Simulation summary

ordered BaZr0.5Ti0.5O3 (Amm2), biaxially strained by +1% in the (100) plane by PBE → mean atomic volume 14.6 Å3/atom
HgSn3 (P6_3/mmc) by r2SCAN → mean atomic volume 26.4 Å3/atom
Na3As-type sodium antimonide by PET-OMAD-S (machine-learned potential) → mean atomic volume 28.9 Å3/atom [experiment: volume 29.48 Å³/atom (diffraction)]
trigonal Te (P3121) by PBE+D3(BJ) → mean atomic volume 31.7 Å3/atom [experiment: volume 34.00 Å³/atom (diffraction)]
SnSi5 (Imm2) by GFN1-xTB (tight binding) → mean atomic volume 23.3 Å3/atom
Ba3PbTi2O9 (P4mm), external pressure of 15 GPa by r2SCAN → mean atomic volume 12.7 Å3/atom
hexagonal close-packed magnesium by r2SCAN → mean atomic volume 22.4 Å3/atom [experiment: volume 23.79 Å³/atom (diffraction)]
Ag5Ti2F13 (C2/m), biaxially strained by +0.5% in the (001) plane by PET-MAD-S 1.6 (machine-learned potential) → mean atomic volume 13.5 Å3/atom
fluorite-type PtGa2 (Fm-3m) by optB88-vdW → mean atomic volume 18.1 Å3/atom [experiment: volume 17.21 Å³/atom (diffraction)]
Pb3SnS4 (P4/mmm), +2.4% biaxial strain in the (110) plane by PET-OMat-S (machine-learned potential) → mean atomic volume 27.7 Å3/atom
Ti2CGe MAX phase (P63/mmc), +2% uniaxial strain along [0001] by SevenNet-l3i5 (machine-learned potential) → mean atomic volume 13.6 Å3/atom
MnP-type platinum silicide, uniaxial [010] strain of -1% by PBEsol → mean atomic volume 14.8 Å3/atom [experiment: unstrained PtSi (Pnma): volume 14.95 Å³/atom (diffraction)]
SnSi2O6 (C2), +1.5% biaxial strain in the (001) plane by PET-OMAD-S (machine-learned potential) → mean atomic volume 14.5 Å3/atom
Cd2SbCl (R-3m) by PET-OMat-S (machine-learned potential) → mean atomic volume 28.0 Å3/atom
alpha-lithium aluminate, biaxially strained by -0.75% in the (0001) plane by PBEsol+D3(BJ) → mean atomic volume 7.9 Å3/atom [experiment: unstrained LiAlO2 (P41212): volume 10.52 Å³/atom (diffraction)]
HgSe (mercury selenide) (P3_221) by LDA → mean atomic volume 24.1 Å3/atom [experiment: HgSe (F-43m): volume 28.15 Å³/atom (diffraction)]